DFT results

Ca2FeO4 (C2/m) | r2SCAN+U | mean atomic volume 14.0 A^3/atom
AuRh(CN)₂ (Cmmm) | r2SCAN | density ρ 7.20 g cm⁻³ | energy relative to competing phases 538 meV per atom | cohesive energy of the solid 5.08 eV atom⁻¹ | N(E_F) 0.28 per eV per atom
scheelite hafnium germanate | r2SCAN | optical dielectric constant 4.34 | lowest zone-center optical phonon frequency 144 1/cm | maximum zone-center phonon frequency with LO-TO splitting 830 1/cm
PdCl₂ (palladous chloride) (P4₂/mnm) | r2SCAN+rVV10 | mean atomic volume 24.6 A^3/atom [experiment: PdCl2 (Pnnm): volume 23.33 Å³/atom (diffraction)]